DFT results

HfScAg8 [P4/m, No. 83]
functional: PBEsol
volume: 17.2 Å³/atom

TaW2MoP4 [Amm2, No. 38]
functional: HSE06
calculated band gap: 0.00 eV

MgCuGa [I4mm, No. 107]
functional: SCAN+rVV10
density of states within about 0.2 eV of the Fermi level: 0.278 states/eV per atom
mean Fermi velocity: 10.57 10⁵ m/s

KZnCl3 [Cmc2_1, No. 36]
functional: rVV10
remark: doubtful
hole mass (harmonic mean over directions): 1.933 m_e

Mg3Be2CdTe6 [Cm, No. 8]
functional: r2SCAN
density: 4.475 g/cm³
mean distance to the nearest neighbour: 2.601 Å
lattice constant a: 7.569 Å
lattice constant b: 13.10 Å
lattice constant c: 7.253 Å
β of the conventional cell: 90.05 °

Rb4AuHCl2 [P2/m, No. 10]
functional: HSE06
remark: without LO-TO splitting
highest zone-center phonon frequency: 412 cm-1

CaYAgTe3 [Cmcm]
functional: PET-OMAD-S+D3(BJ) (machine-learned potential)
formation energy: -1.17 eV/atom

TiTaMoIr [F-43m, No. 216]
functional: PET-OMat-S (machine-learned potential)
lowest optical phonon at the zone centre (negative if imaginary): 153.6 cm⁻¹

In3Ga2Al2P7 [R3m, No. 160]
functional: HSE06
calculated smallest direct gap: 1.944 eV

Mg2Cd3S3Se2 [R3m, No. 160], biaxially strained by -3% in the (0001) plane
functional: PBEsol
remark: without LO-TO splitting
highest zone-center phonon frequency: 368 cm-1

La3C [R-3m, No. 166]
functional: HSE06
remark: doubtful: it includes the strain energy of another functional's geometry
formation energy: -0.02 eV/atom

YAu2Ge2 [I4/mmm, No. 139]
functional: PET-OMAD-S (machine-learned potential)
lowest optical phonon at the zone centre (negative if imaginary): -32.95 cm⁻¹

Ag2PtCuAl2 [C2]
functional: PET-OMat-S (machine-learned potential)
bulk modulus: 118 GPa

MgSnBr6 [R-3, No. 148], biaxially strained by -3% in the (0001) plane
functional: r2SCAN+D3(BJ)
static dielectric constant: 10.3

InMgF3 [Pm-3m, No. 221]
functional: PET-MAD-S 1.6 (machine-learned potential)
formation energy: -2.97 eV/atom

MgTi2C [R-3m, No. 166]
functional: HSE06
density of states within about 0.2 eV of the Fermi level: 0.371 states/eV per atom
mean Fermi velocity: 3.759 10⁵ m/s

YTeBr [Pmmn, No. 59], biaxially strained by -1% in the (001) plane
functional: r2SCAN+D3(BJ)
volume: 34.2 Å³/atom

Fr4SeS5 [Cm, No. 8]
functional: DD-RSH-CAM
calculated band gap: 3.33 eV

Ti3MoSi2 [P-3m1, No. 164], in the unit cell of Ti3MoAl2
functional: HISS
density of states within about 0.2 eV of the Fermi level: 0.514 states/eV per atom

Ti [P6/mmm], -1.5% uniaxial strain along [0001]
functional: LDA
lowest optical phonon at the zone centre (negative if imaginary): 144.1 cm⁻¹

ZnSb2Te [R3m, No. 160]
functional: rVV10
elastic constant C44: 14.02 GPa
Poisson's ratio (Hill average): 0.287

Sc4PSe3 [Pm-3m], -2% biaxial strain in the (111) plane
functional: PET-OMAD-S (machine-learned potential)
volume: 18.9 Å³/atom

Ru4NiPd3Si4 [I-42m]
functional: r2SCAN
remark: doubtful; without LO-TO splitting
highest zone-center phonon frequency: 452 cm-1

CuInSb [P21/m]
functional: PBEsol
formation energy: 0.04 eV/atom

Rb2SrMgBi2 [P-4m2, No. 115]
functional: AM05
lowest optical phonon at the zone centre (negative if imaginary): 45.29 cm⁻¹

cubic ZrO2 [Fm-3m, No. 225]
functional: HSE06
calculated smallest direct gap: 5.423 eV
experimental value: ZrO2 (monoclinic, P21/c): smallest direct gap = 5.3 eV (electron energy loss spectroscopy)

TiZn2Si [P4/mmm]
functional: PBEsol
formation energy: -0.37 eV/atom

L10 NiFe, uniaxial [100] strain of +3%
functional: r2SCAN
lowest optical phonon at the zone centre (negative if imaginary): 210.1 cm⁻¹

RuCo2GeSi2 [P4mm, No. 99]
functional: HSE06
formation energy: -0.33 eV/atom

BaSi2 [P6/mmm, No. 191], biaxially strained by -3% in the (11-20) plane
functional: SevenNet-0 (machine-learned potential)
volume: 25.2 Å³/atom
experimental value: unstrained BaSi2 (P6/mmm): volume = 26.87 Å³/atom (diffraction)

In2BNP2 [Cm, No. 8]
functional: PBEsol
formation energy: -0.11 eV/atom

ZrRhPtAu [Pmmm]
functional: PBEsol
lowest optical phonon at the zone centre (negative if imaginary): 105.6 cm⁻¹